Formula & Symmetry & Method & Volume [Å³/atom] & experimental value \\
\hline
TiAu & P4/nmm & r2SCAN meta-GGA & 17.0 & TiAu (Pm-3m): volume = 17.23 Å³/atom (diffraction) \\
As₂Ge₃Te₆ & R3̄m, No. 166 & vdW-DF3-opt2 & 27.2 & - \\